DFT results

Formula  Space group  Case  measured  Method  Result
scheelite SrWO4  -  -  -  r²SCAN  electron effective mass m* 3.11 m₀
RbFeH3  P63/mmc, No. 194  -  -  r²SCAN  squared plasma energy (ħω_p)² of the majority spin channel less that of the minority channel 1.1 eV²
Ba2Mn2SbAsF2  P4mm, No. 99  -  -  r²SCANh  electronic band gap (r2SCANh hybrid meta-GGA) 1.55 eV; difference between the direct and fundamental band gaps (r2SCANh) 0.00 eV
Pt2ZnGa  P4/mmm, No. 123  -  -  r²SCAN  cell volume per atom 14.4 Å³ per atom
NaPtB  P63/mmc  -  -  r²SCAN  E_f -0.27 eV/atom
V3Sn  Cmcm, No. 63  -  V3Sn (Pm-3n): volume = 15.23 Å³/atom (diffraction)  r²SCAN  cell volume per atom 15.7 Å³ per atom
BaPdSb  P-6m2  -  -  PBEsol  square-wire resistivity ρ (w = 8 nm, T = 300 K) 36.0 micro-ohm cm
CsCuS  Cmcm  element: Cu  -  r²SCAN, harmonic  lowest Γ-point optical phonon frequency (r2SCAN, negative if imaginary) 32 cm-1; ω_max(Γ) (r2SCAN, no LO-TO splitting) 417 cm-1; lowest cell-doubling phonon frequency (r2SCAN, negative if imaginary) -17 cm-1; largest imaginary phonon frequency (r2SCAN, given as negative, 0 if none) -17 cm-1; maximum phonon frequency (r2SCAN) 426 cm-1
LiPtH2  I41/amd, No. 141  -  -  r²SCAN  E_f -0.35 eV/atom
YAc2CoO6  R-3, No. 148  -  -  r²SCAN+U  total magnetic moment per atom 0.00 μB/atom
ThBeSi  P-6m2, No. 187  -  -  PBEsol  crystallographic density Dx 8.02 g/cm^3; DOS at EF 0.20 per eV per atom
CaO  P63/mmc  -  CaO (Fm-3m): density = 3.32 g/cm³ (293 K, approximate), cohesive energy = 1062.5 kJ/mol (298 K, enthalpy of atomisation at 298.15 K)  r²SCAN  crystallographic density Dx 3.39 g/cm^3; atomisation energy per atom 5.54 eV/atom